* CrFeB8 (No. 10), -2.4% biaxial strain in the (001) plane: PBEsol lattice constant a 4.472 Å, lattice constant b 2.853 Å, lattice constant c 5.388 Å, density 4.694 g/cm³, mean distance to the nearest neighbour 1.771 Å, shortest distance from B to its first shell of neighbours 1.704 Å
* EuBi2O4Br (P4/mmm), +2.4% biaxial strain in the (001) plane: PBE lattice constant a 4.044 Å, lattice constant c 9.251 Å, density 7.835 g/cm³, mean distance to the nearest neighbour 2.469 Å, shortest distance from Bi to its first shell of neighbours 2.285 Å, longest distance from Bi to its first shell of neighbours 2.285 Å [measured: unstrained EuBi2O4Br (P4/mmm): a = 3.901, c = 9.179 Å (powder X-ray diffraction)]
* WMoS4 (No. 51), at 2 GPa: PBE+D3(BJ) longest distance from S to its first shell of neighbours 2.400 Å, change in volume -3.328 %
* cubic CdSe (No. 216), -0.75% biaxial strain in the (111) plane: PBE+D4 (remark: without LO-TO splitting) highest zone-center phonon frequency 172 cm⁻¹ [measured: unstrained CdSe (zincblende, F-43m): zone-centre TO phonon = 169 cm⁻¹ (300 K)]
* Pb2TiMoO6 (No. 87): CHGNet 0.3.0 (machine-learned potential) volume 13.2 Å³ per atom
* YGaAlN3 (No. 44): RPBE hole mass (harmonic mean over directions) 0.408 m_e
* FeCo2NiB4 (No. 6), -4.5% biaxial strain in the (100) plane, other dimensions held: PBE net magnetic moment 0.01 μB per atom
* inverse perovskite Ba3PbO (Pm-3m), -2.4% biaxial strain in the (001) plane: PBEsol volume 31.1 Å³ per atom [measured: unstrained Ba3PbO (Pm-3m): volume = 32.54 Å³/atom (diffraction)]
* Al6P5N (No. 157), +2.4% biaxial strain in the (0001) plane, other dimensions held: PBEsol (remark: without LO-TO splitting) highest zone-center phonon frequency 571 cm⁻¹
* Hf4Sn2CN (No. 164): PBE density of states within about 0.2 eV of the Fermi level 0.352 states/eV per atom
* NiCuAl (No. 8), +2.4% uniaxial strain along [001], other dimensions held: PBE density of states within about 0.2 eV of the Fermi level 0.515 states/eV per atom, energy relative to the unstrained cell 4.671 meV/atom, uniaxial stress, positive in tension 4.859 GPa
* CsCl-type CsAu (No. 221), -2% uniaxial strain along [110]: PBE lowest optical phonon at the zone centre (negative if imaginary) 44.87 cm⁻¹, mean electronic relative permittivity 5.032
* Nb5N6 (No. 193), +2.4% uniaxial strain along [11-20]: PBEsol energy relative to the unstrained cell 8.132 meV/atom, uniaxial stress, positive in tension 10.01 GPa
* Sb8Te3Se9 (No. 6), +0.5% uniaxial strain along [010]: PET-OMat-S+D3(BJ) (machine-learned potential) energy relative to the unstrained cell 0.111 meV/atom, uniaxial stress, positive in tension 0.242 GPa
* α-quartz GeO2, +0.75% uniaxial strain along [11-20]: PBE energy relative to the unstrained cell 0.102 meV/atom, uniaxial stress, positive in tension 0.374 GPa
* LaIr3 (No. 166), +1% uniaxial strain along [1-100]: PBEsol volume 18.2 Å³ per atom
* Ni2Co3Al5 (No. 187): PBE calculated band gap 0.00 eV
* hexagonal ZnTe (No. 186): HSE06@PBE calculated smallest direct gap 2.115 eV [measured: ZnTe (P63mc): band gap = 2.3 eV (nanostructure, micro-photoluminescence of single nanowires at room temperature)]
* HfTiGe2Si2 (No. 5), +2.4% biaxial strain in the (001) plane, other dimensions held: WC density of states within about 0.2 eV of the Fermi level 0.349 states/eV per atom
* Na4NiPdAs4 (No. 12): PET-OMat-S (machine-learned potential) lowest optical phonon at the zone centre (negative if imaginary) 50.28 cm⁻¹
* GaAlSb2 (No. 160), -3% biaxial strain in the (0001) plane, other dimensions held: HSE06@PBE calculated smallest direct gap 1.514 eV
* EuGe2 (No. 191): PBEsol net magnetic moment 2.34 μB per atom
* PbHgSSe (No. 123): PBEsol density of states within about 0.2 eV of the Fermi level 0.285 states/eV per atom, mean Fermi velocity 6.236 10⁵ m/s
* RuFe (R-3m): PET-OMat-S (machine-learned potential) (remark: not the ground state; without LO-TO splitting) highest zone-center phonon frequency 207 cm⁻¹
* SrPbSn2O6 (No. 123): LDA (remark: doubtful: it includes the strain energy of another functional's geometry) formation energy -2.17 eV per atom
* CoPd3Ni2 (No. 38), +1% biaxial strain in the (001) plane: PBEsol longest distance from Pd to its first shell of neighbours 2.695 Å, strain normal to the (001) plane -0.948 %
* ZrNb2CN2 (No. 71): LDA formation energy -1.54 eV per atom
* Ti2ScAlO6 (No. 123): PBE calculated band gap 0.00 eV
* NbSe2 (I41/amd): PBEsol density 6.621 g/cm³, mean distance to the nearest neighbour 2.538 Å, lattice constant a 5.065 Å, lattice constant c 9.811 Å, mean distance from the Se site to its 3 nearest neighbours 2.567 Å [measured: NbSe2 (P63/mmc): density = 6.3 g/cm³]
* HfPI (No. 156): vdW-DF2 bulk modulus 27 GPa
* Ni2CoPd (No. 187): SevenNet-0 (machine-learned potential) shear modulus (Hill average) 61.14 GPa, Young's modulus (Hill average) 166.1 GPa, elastic constant C11 286.2 GPa, elastic constant C12 184.2 GPa, elastic constant C13 110.6 GPa, elastic constant C33 374.0 GPa
* Mg4PTe2Br (No. 25): PBE volume 31.5 Å³ per atom